First-principles data

ZrIrSn in P-62m | PBE | volume 19.5 Å³ per atom; vs expt.: volume 18.88 Å³/atom (diffraction)
tetragonal Li₇P₅ in I4̄2m | r²SCAN | volume 16.1 Å³ per atom
orthorhombic PbCuO₂Br in Cmmm | r2SCANh | volume 19.4 Å³ per atom
beta-NiAl | PBE | volume 12.1 Å³ per atom; vs expt.: volume 11.96 Å³/atom (diffraction)